Computed values

Calculations on Ca5Li2 (C2/c, No. 15) with MACE-MPA-0 (machine-learned potential) (remark: doubtful) yield a VRH shear modulus G of 8.48 GPa, a polycrystalline Young's modulus (Hill) of 21.43 GPa, a Poisson's ratio νH in the Hill approximation of 0.263, a longitudinal sound velocity vl (polycrystalline) of 4.367 km s⁻¹, a polycrystalline shear wave velocity of 2.477 km s⁻¹ and a Debye temperature from elastic wave velocities of 246.6 K.

With MACE-MPA-0 (machine-learned potential), we obtain for Zr5N4 (I4/m, No. 87) a VRH shear modulus G of 113.1 GPa, a polycrystalline Young's modulus (Hill) of 284.8 GPa, an elastic constant C11 of 338.2 GPa, an elastic constant C12 of 113.4 GPa, an elastic constant C13 of 118.4 GPa and an elastic constant C33 of 402.7 GPa.

With MACE-MPA-0 (machine-learned potential), we obtain for Rb2H4AsPO8 (C2, No. 5) a VRH shear modulus G of 11.12 GPa, a polycrystalline Young's modulus (Hill) of 28.32 GPa, a Poisson's ratio νH in the Hill approximation of 0.273, a longitudinal sound velocity vl (polycrystalline) of 3.508 km s⁻¹, a polycrystalline shear wave velocity of 1.960 km s⁻¹ and a Debye temperature from elastic wave velocities of 265.4 K.

Calculations on AgTlGeF6 (F-43m) with PET-MAD-S 1.6 (machine-learned potential) yield a VRH shear modulus G of 10.43 GPa, a polycrystalline Young's modulus (Hill) of 29.23 GPa, an elastic constant C11 of 74.39 GPa, an elastic constant C12 of 36.73 GPa, an elastic constant C44 of 6.87 GPa and a Poisson's ratio νH in the Hill approximation of 0.401.

Calculations on ErAlB2O6 (R-3) with SevenNet-0 (machine-learned potential) yield a VRH shear modulus G of 79.02 GPa, a polycrystalline Young's modulus (Hill) of 203.8 GPa, an elastic constant C11 of 339.8 GPa, an elastic constant C12 of 118.8 GPa, an elastic constant C13 of 94.40 GPa and an elastic constant C33 of 206.9 GPa.

Calculations on BaIrGeO6 (P312, No. 149) with MACE-MPA-0 (machine-learned potential) yield a VRH shear modulus G of 30.77 GPa, a polycrystalline Young's modulus (Hill) of 82.51 GPa, an elastic constant C11 of 156.7 GPa, an elastic constant C12 of 83.47 GPa, an elastic constant C13 of 54.00 GPa and an elastic constant C33 of 107.3 GPa.

Calculations on CaTa2O6 (calcium metatantalate) (P4/mmm, No. 123) with r2SCAN yield a VRH shear modulus G of 99.45 GPa, a polycrystalline Young's modulus (Hill) of 259.1 GPa, an elastic constant C11 of 458.6 GPa, an elastic constant C12 of 63.33 GPa and an elastic constant C13 of 114.4 GPa.

Calculations on PbHgSe2 (R-3m) with PET-OMAD-S (machine-learned potential) yield a VRH shear modulus G of 9.50 GPa, a polycrystalline Young's modulus (Hill) of 26.98 GPa, a ΔE (vs. P3m1 phase) of 28.25 meV per atom, a Poisson's ratio νH in the Hill approximation of 0.421, a longitudinal sound velocity vl (polycrystalline) of 2.739 km s⁻¹ and a polycrystalline shear wave velocity of 1.013 km s⁻¹.

With PBEsol, we obtain for scheelite-type PbWO4 (I41/a) a VRH shear modulus G of 25.27 GPa, a polycrystalline Young's modulus (Hill) of 68.12 GPa, an elastic constant C11 of 115.1 GPa, an elastic constant C12 of 72.07 GPa and an elastic constant C13 of 52.72 GPa.

Calculations on MgAl2GeO6 (R3) with r2SCAN yield a VRH shear modulus G of 137.1 GPa, a polycrystalline Young's modulus (Hill) of 342.2 GPa, an elastic constant C11 of 435.4 GPa, an elastic constant C12 of 155.5 GPa and an elastic constant C13 of 110.2 GPa.

With PET-OMat-S (machine-learned potential), we obtain for TaRuCoAl9 (R3, No. 146) a VRH shear modulus G of 56.27 GPa, a polycrystalline Young's modulus (Hill) of 145.6 GPa, an elastic constant C11 of 168.2 GPa, an elastic constant C12 of 91.77 GPa, an elastic constant C13 of 78.12 GPa and an elastic constant C33 of 234.6 GPa.

With SevenNet-l3i5 (machine-learned potential), we obtain for Hf3Pt (Pm-3n, No. 223) a VRH shear modulus G of 33.64 GPa, a polycrystalline Young's modulus (Hill) of 94.12 GPa, an elastic constant C11 of 219.2 GPa, an elastic constant C12 of 123.3 GPa, an elastic constant C44 of 26.44 GPa and a Poisson's ratio νH in the Hill approximation of 0.399.

Calculations on Ca3Mg2Cu2P4 (P-3m1, No. 164) with PBEsol yield a VRH shear modulus G of 49.86 GPa, a polycrystalline Young's modulus (Hill) of 121.0 GPa, an elastic constant C11 of 158.4 GPa, an elastic constant C12 of 47.58 GPa and an elastic constant C13 of 34.58 GPa.

In the lab, SnO2 (P42/mnm) shows a shear modulus of 101 GPa (single crystal, Voigt-Reuss-Hill average of ultrasonic elastic constants), a Young's modulus of 263 GPa (298 K) and a Poisson's ratio of 0.29 (298 K). With r2SCAN, we obtain for fluorite-type SnO2 (Fm-3m) a VRH shear modulus G of 68.28 GPa, a polycrystalline Young's modulus (Hill) of 186.2 GPa, an elastic constant C11 of 553.4 GPa, an elastic constant C12 of 63.74 GPa, an elastic constant C44 of 17.64 GPa and a Poisson's ratio νH in the Hill approximation of 0.363.

With PET-MAD-S 1.6 (machine-learned potential), we obtain for Mo4Ru5Ag (C2/m, No. 12) a VRH shear modulus G of 106.2 GPa, a polycrystalline Young's modulus (Hill) of 277.1 GPa, a Poisson's ratio νH in the Hill approximation of 0.305, a longitudinal sound velocity vl (polycrystalline) of 5.788 km s⁻¹, a polycrystalline shear wave velocity of 3.066 km s⁻¹ and a Debye temperature from elastic wave velocities of 416.9 K.

Calculations on Ta5Ni (C2/m, No. 12) with EAM (force field) yield a VRH shear modulus G of 53.48 GPa, a polycrystalline Young's modulus (Hill) of 144.3 GPa, a ΔE (vs. P4/mmm phase) of 7.02 meV per atom, a Poisson's ratio νH in the Hill approximation of 0.349, a longitudinal sound velocity vl (polycrystalline) of 3.808 km s⁻¹ and a polycrystalline shear wave velocity of 1.832 km s⁻¹.

With r2SCAN, we obtain for Mg3MoO6 (R3, No. 146) a VRH shear modulus G of 82.20 GPa, a polycrystalline Young's modulus (Hill) of 209.8 GPa, an elastic constant C11 of 287.1 GPa, an elastic constant C12 of 114.4 GPa and an elastic constant C13 of 84.84 GPa.

With PET-OMat-S (machine-learned potential), we obtain for V5Mn3 (P4/mmm) a VRH shear modulus G of 97.48 GPa, a polycrystalline Young's modulus (Hill) of 254.0 GPa, an elastic constant C11 of 394.4 GPa, an elastic constant C12 of 126.1 GPa, an elastic constant C13 of 129.6 GPa and an elastic constant C33 of 374.6 GPa.

With PET-OMat-S+D3(BJ) (machine-learned potential), we obtain for ScGa3Al3Sb7 (R3m, No. 160) a VRH shear modulus G of 22.02 GPa, a polycrystalline Young's modulus (Hill) of 57.60 GPa, an elastic constant C11 of 84.29 GPa, an elastic constant C12 of 32.30 GPa, an elastic constant C13 of 29.30 GPa and an elastic constant C33 of 99.72 GPa.

With MACE-MPA-0 (machine-learned potential), we obtain for UNi2P2 (P4/nmm, No. 129) a VRH shear modulus G of 56.36 GPa, a polycrystalline Young's modulus (Hill) of 149.9 GPa, an elastic constant C11 of 208.1 GPa, an elastic constant C12 of 109.4 GPa, an elastic constant C13 of 119.2 GPa and an elastic constant C33 of 214.5 GPa.

Calculations on Ca2SrUO6 (R-3) with PBEsol+U+D4 yield a VRH shear modulus G of 47.99 GPa, a polycrystalline Young's modulus (Hill) of 124.8 GPa, an elastic constant C11 of 186.4 GPa, an elastic constant C12 of 86.28 GPa and an elastic constant C13 of 63.12 GPa.

Calculations on Zr3Pd3Al2Ga (Amm2, No. 38) with MACE-MPA-0 (machine-learned potential) (remark: doubtful: it relaxed to a cell whose proportions differ from the given one's by over 8%) yield a VRH shear modulus G of 36.30 GPa, a polycrystalline Young's modulus (Hill) of 99.67 GPa, a Poisson's ratio νH in the Hill approximation of 0.373, a longitudinal sound velocity vl (polycrystalline) of 4.925 km s⁻¹, a polycrystalline shear wave velocity of 2.218 km s⁻¹ and a Debye temperature from elastic wave velocities of 284.6 K.

With vdW-DF3-opt1, we obtain for K2InH5 (P4/mmm) a VRH shear modulus G of 11.13 GPa, a polycrystalline Young's modulus (Hill) of 27.88 GPa, an elastic constant C11 of 36.18 GPa, an elastic constant C12 of 1.17 GPa and an elastic constant C13 of 10.17 GPa.

Calculations on CdZn5 (P-62m) with PET-OMat-S (machine-learned potential) yield a VRH shear modulus G of 11.19 GPa, a polycrystalline Young's modulus (Hill) of 31.58 GPa, an elastic constant C11 of 65.66 GPa, an elastic constant C12 of 47.73 GPa, an elastic constant C13 of 56.21 GPa and an elastic constant C33 of 96.72 GPa.

Calculations on TaWRuNi5 (Amm2, No. 38) with MACE-MPA-0 (machine-learned potential) yield a VRH shear modulus G of 84.51 GPa, a polycrystalline Young's modulus (Hill) of 225.0 GPa, a Poisson's ratio νH in the Hill approximation of 0.331, a longitudinal sound velocity vl (polycrystalline) of 5.168 km s⁻¹, a polycrystalline shear wave velocity of 2.597 km s⁻¹ and a Debye temperature from elastic wave velocities of 372.8 K.

Calculations on BaPtN (P42/mmc, No. 131) with SevenNet-l3i5 (machine-learned potential) yield a VRH shear modulus G of 51.11 GPa, a polycrystalline Young's modulus (Hill) of 128.9 GPa, an elastic constant C11 of 288.8 GPa, an elastic constant C12 of 25.36 GPa, an elastic constant C13 of 37.54 GPa and an elastic constant C33 of 106.4 GPa.

Calculations on CsZn4P2As (P4/mmm) with LDA yield a VRH shear modulus G of 32.12 GPa, a polycrystalline Young's modulus (Hill) of 79.41 GPa, an elastic constant C11 of 117.6 GPa, an elastic constant C12 of 21.34 GPa and an elastic constant C13 of 28.83 GPa.

Calculations on Cd2HgSe2Te (Cm, No. 8) with PET-OMat-S (machine-learned potential) yield a VRH shear modulus G of 13.58 GPa, a polycrystalline Young's modulus (Hill) of 36.53 GPa, a Poisson's ratio νH in the Hill approximation of 0.345, a longitudinal sound velocity vl (polycrystalline) of 3.070 km s⁻¹, a polycrystalline shear wave velocity of 1.492 km s⁻¹ and a Debye temperature from elastic wave velocities of 156.8 K.

In the lab, Ge (Fd-3m) shows a shear modulus of 56.4 GPa (isotropic-solid value) and a Young's modulus of 138 GPa. Calculations on ST12 germanium with Tersoff (force field) yield a VRH shear modulus G of 22.03 GPa, a polycrystalline Young's modulus (Hill) of 54.14 GPa, an elastic constant C11 of 87.89 GPa, an elastic constant C12 of 36.90 GPa, an elastic constant C13 of 16.67 GPa and an elastic constant C33 of 31.52 GPa.

Calculations on MoCo3Si4 (R3, No. 146) with MACE-MPA-0 (machine-learned potential) yield a VRH shear modulus G of 103.8 GPa, a polycrystalline Young's modulus (Hill) of 266.2 GPa, an elastic constant C11 of 324.4 GPa, an elastic constant C12 of 126.8 GPa, an elastic constant C13 of 140.2 GPa and an elastic constant C33 of 383.8 GPa.

Calculations on In3GaAs3Sb (Amm2) (on the lattice of In3GaP3Sb) with MACE-MPA-0 (machine-learned potential) yield a VRH shear modulus G of 20.18 GPa, a polycrystalline Young's modulus (Hill) of 55.43 GPa, a Poisson's ratio νH in the Hill approximation of 0.373, a longitudinal sound velocity vl (polycrystalline) of 4.147 km s⁻¹, a polycrystalline shear wave velocity of 1.866 km s⁻¹ and a Debye temperature from elastic wave velocities of 208.3 K.

Calculations on Ni5AuIn2 (I4/mmm, No. 139) with SevenNet-l3i5 (machine-learned potential) yield a VRH shear modulus G of 46.13 GPa, a polycrystalline Young's modulus (Hill) of 124.4 GPa, an elastic constant C11 of 208.7 GPa, an elastic constant C12 of 92.63 GPa, an elastic constant C13 of 116.9 GPa and an elastic constant C33 of 161.6 GPa.